First-principles data

With LAK, we obtain for Pb2MgS2Se (P3m1) a V/N of 25.7 Å³ per atom. Calculations on MoTe2 (P21/m) (-2.4% biaxial strain in the (001) plane) with DFT-LDA yield a V/N of 24.6 Å³ per atom. When unstrained MoTe2 (P63/mmc) is measured, the volume is 24.96 Å³/atom (diffraction). Calculations on InSn3 (Fm-3m) with PET-MAD-S 1.6 (machine-learned potential) yield a second-order elastic constant C11 of 40.38 GPa, a second-order elastic constant C12 of 51.97 GPa and a second-order elastic constant C44 of 14.06 GPa. Calculations on tetragonal yttrium orthoniobate with DFT (PBEsol) yield a V/N of 12.1 Å³ per atom. As measured, YNbO4 (C2/c) has a volume of 12.36 Å³/atom (diffraction). Calculations on NbNiSi4 (F222) (at 8 GPa) with SCAN yield a calculated E_gap of 0.00 eV. With DFT (PBEsol), we obtain for Ta2NbPS10 (Pmm2) (at 1 GPa) a calculated E_gap of 0.00 eV. With MACE-MPA-0 (machine-learned potential), we obtain for Ta3PdSi4 (Pm) (remark: doubtful: it relaxed to a cell whose proportions differ from the given one's by over 8%) a V/N of 15.1 Å³ per atom. Calculations on MgPbZr2S6 (Pmm2) with PET-OMAD-S (machine-learned potential) yield a V/N of 27.2 Å³ per atom. With DFT (PBE), we obtain for TaNbCN (Cm) (Cm order with 75% unlike pairs) a V/N of 11.2 Å³ per atom. Calculations on TaZr3C4 (P-6m2) with WC yield a calculated E_gap of 0.00 eV. With PBE+U, we obtain for Ba2MnFeF8 (P2_1/m) an a of 8.105 angstrom, a b of 5.834 angstrom, a lattice constant c of 8.710 angstrom and a conventional unit-cell parameter β of 105.5 °. Calculations on HfZrCSe (R3m) (+2.4% biaxial strain in the (0001) plane) with DFT (PBEsol) yield a V/N of 16.4 Å³ per atom.